Calculated properties

With r²SCAN, we obtain for BeSnSi2As4 in I-4 a calculated density of 4.494 g/cm^3, a mean distance to the closest neighbouring atom of 2.370 Å, a unit-cell edge length a of 5.747 Å, a c-axis lattice parameter of 10.82 Å and a Sn-site bond length averaged over the 4 nearest neighbours of 2.727 Å. With r²SCAN+D3(BJ), we obtain for the hafnium platinum sulfide Hf2PtS6 in P-3m1, trigonal a stiffness matrix element C13 of 12.42 GPa, a stiffness matrix element C33 of 36.54 GPa, a stiffness matrix element C44 of 12.94 GPa and a ν_VRH of 0.218. Calculations on the Al-Cu compound Al2Cu in I4_1/amd, tetragonal with r²SCAN-L yield a calculated energy gap of 0.00 eV. As measured, Al2Cu (Al2Cu type, I4/mcm) has a band gap of 0 eV (a metal, no gap). Calculations on the indium antimonide InSb in P6_3/mmc, hexagonal (under an applied pressure of 1 GPa) with MACE-MPA-0 (machine-learned potential) yield an average volume per atom of 28.4 Å^3/atom. Measurements on InSb (F-43m) at ambient pressure find a volume of 33.98 Å³/atom (diffraction). With rVV10, we obtain for C8H5BrN2O6 in P-1, triclinic (remark: without LO-TO splitting) a top zone-centre optical mode of 3142 cm⁻¹. With HSE, we obtain for the strontium indium tin oxide SrIn2SnO6 in R-3, rhombohedral (under biaxial strain of +1% in the (0001) plane, other dimensions fixed) a mean distance to the closest neighbouring atom of 2.155 Å, a minimum first-shell distance around Sr of 2.582 Å and a longest Sr bond length in the first coordination shell of 2.582 Å. With r²SCAN, we obtain for the manganese boride Mn3B4 in Immm, orthorhombic a magnetization M of 0.94 μ_B/atom. With GGA-PBEsol, we obtain for TmNiGe in P63/mmc a spin polarization ratio near the Fermi energy of -78.36 % and a maximum atom-resolved spin moment of 1.423 μ_B. With SCAN, we obtain for KSeO4 in P-1 (+0.75% uniaxial strain along [100]) a calculated energy gap of 4.06 eV. With mTASK, we obtain for In4CaBi2 in C2/m (on the lattice of Li4CaBi2) a DOS within ~0.2 eV of EF of 0.528 states/eV per atom. Calculations on the magnesium titanium sulfide MgTiS3 in C2/c, monoclinic with r²SCAN (remark: doubtful) yield a reciprocal of the direction-averaged inverse hole effective mass of 1.875 mₑ. Calculations on NbW3S7Se in P3m1, trigonal with LDA+SOC yield a calculated energy gap of 0.00 eV.